crystal, space group, system, functional, calculated VBM–CBM gap [eV], observed
RbAlSi, P-6m2, -, DFT (LDA), 0.28, -
ordered Mg0.5Cd0.5Te, Amm2, -, rev-vdW-DF2, 1.12, -
AgNCO, Cmcm, -, TPSSh, 2.78, optical gap 4.0 eV (optical)
Ta3Ru, Immm, -, hybrid DFT (HSE06), 0.00, -
PbO2, I41/amd, "+3% biaxial strain in the (100) plane, other dimensions held", DFT (LDA), 0.00, "unstrained PbO2 (β, P42/mnm): optical gap 1.7 eV"
Ru5Ge, P2/m, +1% uniaxial deformation along [010], DFT (r2SCAN), 0.00, -
ordered AlAs0.25Sb0.75, P-4m2, +2% uniaxial deformation along [100], RS-DDH, 1.29, -
ordered Cs0.5K0.5Cl0.5I0.5, R3m, -, DFT-PBEsol, 3.82, -
ZnCd2O3, Cmc21, -, hybrid DFT (HSE06), 1.42, -
Zr3RhSi3Ge2, P-62m, on the lattice of Zr3RhGa3Ge2, r2SCAN+SOC, 0.00, -
ordered Mg0.5Zn0.5Te, Pmn2_1, -, RS-DDH, 2.79, -
Na2HgSiSe4, I-42m, -, hybrid DFT (HSE06), 1.56, -
niobium gallium carbide MAX phase, -, -0.75% isotropic strain within the (0001) plane, hybrid DFT (HSE06), 0.00, -
YZrSnC, P-3m1, fixed ScZrSnC cell, r2SCAN+SOC, 0.00, -
AlInGaBAs4, Pm, at 3 GPa, vdW-DF-C09, 0.38, -
Mg3CaO4, Pmmm, -, hybrid DFT (HSE06), 5.71, -